Calculated properties

1. PtNi (P2/m), +3% uniaxial strain along [001]: DFT (r2SCAN) electronic DOS in a window of about ±0.4 eV centered on the Fermi energy 0.954 states/eV per atom, spin polarization ratio near the Fermi energy -53.12 %, maximum local spin moment 0.945 μ_B; vs experimental value: unstrained Ni0.5Pt0.5 (alloy, Fm-3m): ordered moment = 0.28 μB (for Ni, magnetic diffuse neutron scattering)
2. Cu3Pd5 (P63/mcm): EAM (force field) average volume per atom 14.0 Å3/atom